Task: estimate the HSE06 result for the (110) surface of Y2NiZn [Fm-3m] (9.7 Å film) (remark: doubtful: it includes the strain energy of another functional's geometry).
Answer: γ$_{surf}$ 1.0 J m-2

Task: estimate the r2SCAN result for vanadium-site ruthenium ($\mathrm{Ru_{V}}$) in scheelite-type YVO$_{4}$ (1 in 4).
Answer: length of lattice vector a 5.054 angstrom, cell length c 11.15 angstrom, average distance from the dopant site to its 4 nearest neighbors 1.837 angstrom and relative change in volume per atom 0.540 %

Q: What does PBEsol give for CsAsF$_{4}$ [No. 5]?
A: The median photon energy of the optical transitions is 11.31 eV.

Task: estimate the HSE06+BSE result for Nb$_{2}$SnO$_{6}$ [No. 12].
Answer: lowest direct exciton binding energy 0.391 eV, lowest bright exciton energy 2.822 eV and index of refraction at 589 nm (excitons included) 2.550

Q: What does r2SCAN+rVV10 give for the (010) surface of Mn$_{2}$B [No. 70] (7.1 Å film) (remark: doubtful: the cells may be in different spin or electronic states, so their differences needn't come from the stated change)?
A: The density of electronic states g(E) within roughly 0.2 eV on either side of the Fermi level is 0.921 states/eV per atom.

Q: What does r2SCAN+D4 give for a neutral Ag-on-La antisite (14-fold site) in La5Ag2In [I4/mcm] (32-atom cell)?
A: The density of electronic states g(E) within roughly 0.4 eV on either side of the Fermi level is 1.140 states/eV per atom.

Q: What does PBEsol give for the neutral manganese vacancy ($\mathrm{V_{Mn}}$) in LiMnO$_{4}$ [No. 63] (48-atom cell) (remark: doubtful: the moment doesn't fit the electron count, so bands are partly filled on this k-mesh)?
A: The net μ$_{spin}$ per cell is 3.109 μB and the max. atomic spin moment m$_{s}$ is 0.604 μB.

Task: estimate the LDA result for LiO [No. 12].
Answer: calculated width of the largest electronic gap close to E$_{F}$ 2.770 eV and calculated energy gap between occupied and unoccupied states 2.770 eV
Experiment gives LiO (P63/mmc) an optical gap of 3.0 eV (powder, 295 K, UV/Vis diffuse reflectance).